Simulation summary

NaLi₃Cu₂Sn₂ (P-4m2) by r2SCAN meta-GGA => minimum ħω_p over polarizations 5.83 eV, ratio of the second-largest to the largest principal plasma energy 1, fraction of incident solar radiation absorbed by a flat surface 34 %, visible light transmittance of a film 10 nm thick 86 %, quasi-static Q_LSPR (−ε1/ε2) at 633 nm 2.11, reflectivity R(λ = 633 nm) 68 %
GeTe (germanium telluride) (P2₁3) by r2SCAN meta-GGA => crystallographic density Dx 6.04 g/cm^3, energy relative to competing phases 65 meV/atom, atomization energy per atom 3.08 eV per atom [lab value: GeTe (R3m): density = 6.14 g/cm³, cohesive energy = 589 kJ/mol (heats of formation)]
CdZnIn₄Sn₂As₈ (P-4) by rev-vdW-DF2 => atomic volume 28.1 A^3/atom
NiAlSi (F-43m) by r2SCAN, for the best-conducting or the mean polarisation => energy ħω_pl of the lowest plasma resonance (highest-conductivity or mean polarisation) 2.01 eV
NiTiTe₃ (R-3) by r2SCAN meta-GGA => atomic volume 24.5 A^3/atom
TlBi₂ (P6/mmm) by optB86b-vdW => net spin moment 0.00 Bohr magnetons per atom
CoNiB₂ (001) (Amm2) by r2SCAN meta-GGA => surface formation energy 2.29 J/m²
YTaB₄ (P6/mmm), spin-orbit: if heavy by the Boltzmann equation for a metal (on r2SCAN's electron-phonon coupling, with PBEsol's spin-orbit correction) => r2SCAN electron-phonon resistivity at 300 K, SOC-corrected where applicable 9.12 micro-ohm cm, electrical resistivity due to phonon scattering at 300 K in the direction of highest conductivity (r²SCAN plus any spin-orbit coupling correction) 7.67 micro-ohm cm, r2SCAN electrical resistivity anisotropy ratio (max/min, including any SOC correction) 1.91, electronic mean free path ℓ at T = 300 K from r²SCAN, with any spin–orbit coupling correction included 23.0 nm, Drude transport lifetime τtr at T = 300 K 26.8 fs, electrical resistivity of a square nanowire 8 nm wide at 300 K (r2SCAN, with any SOC correction) 24.3 micro-ohm cm
Zr5Al4 (P63/mcm) by r2SCAN meta-GGA => ratio of the second-largest to the largest principal plasma energy 0.58, fraction of incident solar radiation absorbed by a flat surface 44 %, visible light transmittance of a film 200 nm thick 0.00 %, quasi-static Q_LSPR (−ε1/ε2) at 555 nm 0.01, reflectivity R(λ = 555 nm) 51 %, difference in reflectivity between polarization directions at a wavelength of 555 nm 3 points
Zr₄O₅N₂ (110) (I4cm) by r2SCAN meta-GGA => surface formation energy 1.61 J/m²
Li₃BaSrNbN₄ (Cc) by HSE06 hybrid DFT => atomic volume 14.9 A^3/atom
CuHgZnGaSeS₃ (P1) by TASK => calculated energy gap 1.14 eV
Mg₄BeSi₁₀O₂₅ (P2/c) by r2SCAN meta-GGA => r2SCAN electronic dielectric constant 2.23
ZnBe₃₁O₃₂ (P3m1) by r2SCAN meta-GGA => incompressibility 221 GPa
tetragonal TlInTe2 (I4/mcm) by r2SCAN+rVV10 => atomic volume 32.8 A^3/atom [lab value: volume = 32.38 Å³/atom (diffraction)]
Ca4Al6O13 (I-43m) by r2SCAN meta-GGA => E_f -3.28 eV per atom
MnSe (manganese selenide) (P6₃/mmc) by HSE06 hybrid DFT => calculated smallest valence-to-conduction band separation at the same k-point 3.05 eV, crystallographic density Dx 4.58 g/cm^3 [lab value: MnSe (F-43m): band gap = 3.4 eV (film); MnSe (α, NaCl type, Fm-3m): density = 5.456 g/cm³ (X-ray lattice constant)]
PaNi2Ge2 (I4/mmm) by DFT (PBEsol) => atomic volume 15.5 A^3/atom
Ni₃Pt₁₃ (Amm2) by r2SCAN meta-GGA => highest magnetic moment on any atom 1.16 Bohr magnetons, saturation magnetisation μ_0M_s 0.34 T, absolute value of the spin polarization at EF 41 %, ferromagnetic stabilization energy relative to the lowest competing magnetic order 7 meV per magnetic atom
Cd4SeS3 (I-42m) by r2SCAN meta-GGA => net spin moment 0.00 Bohr magnetons per atom
Rh3Ge2Sb (P6/mmm) by vdW-DF-cx => net spin moment 0.00 Bohr magnetons per atom
LaAcAl₂O₆ (P4/mmm), temperature: 300 by Boltzmann equation in the hybrid HSE06 => HSE06 lattice thermal conductivity κ_lat at 300 K, averaged over x, y and z 10.5 W/(m·K), κL along the lowest-κ direction at 300 K (HSE06, BTE) 10.24 W/(m·K), max/min LTC anisotropy at 300 K (DFT-HSE06 + BTE) 1.07, mean relative phonon linewidth at 300 K (BTE, HSE06) 2.20 %, relative weight of the Wigner coherence term in κ_lat at 300 K (BTE with the HSE06 hybrid functional) 7.00 %
SrMg₃Zn₂ (P6/mmm) by r2SCAN meta-GGA => ratio of the second-largest to the largest principal plasma energy 0.79, fraction of incident solar radiation absorbed by a flat surface 24 %, visible light transmittance of a film 10 nm thick 33 %, quasi-static Q_LSPR (−ε1/ε2) at 350 nm 1.54, reflectivity R(λ = 350 nm) 71 %, difference in reflectivity between polarization directions at a wavelength of 350 nm 6 points
K₂GeH₂ (P-1) by r2SCAN meta-GGA => atomic volume 31.6 A^3/atom
ScTi₂B₆ (11-23) (R-3m) by r2SCAN meta-GGA => surface formation energy 3.02 J/m²
V2H (C222) by DFT (PBEsol) => E_f -0.20 eV per atom
Th₃RuAsO₄Te (P4/nmm), no spin by r2SCAN meta-GGA => crystallographic density Dx 9.55 g/cm^3, atomization energy per atom 7.00 eV per atom, total density of states (TDOS) at EF 0.28 per eV per atom
CdZn₂Te₃ (Cc), temperature: 600, bands: hse06, carriers: holes, doping: 19 by r2SCAN's bands fitted to HSE06's (with spin-orbit coupling) => input bandgap (HSE06+SOC) 1.64 eV
YInS₂ (R-3m) by r2SCAN meta-GGA => r2SCAN electronic dielectric constant 7.65
Heusler Ru₂FeSi (331) by r2SCAN meta-GGA => surface formation energy 2.77 J/m²
As₂O₂S (P1) by Meep, on r2SCAN+rVV10 with the gap of HSE06 => 193 nm extinction ratio as a wire-grid polarizer 53.4 dB, wire grid polarizer transmission (193 nm) 28 %
SiBCP (P3m1) by r2SCAN meta-GGA => crystallographic density Dx 3.08 g/cm^3, energy relative to competing phases 144 meV/atom, atomization energy per atom 5.71 eV per atom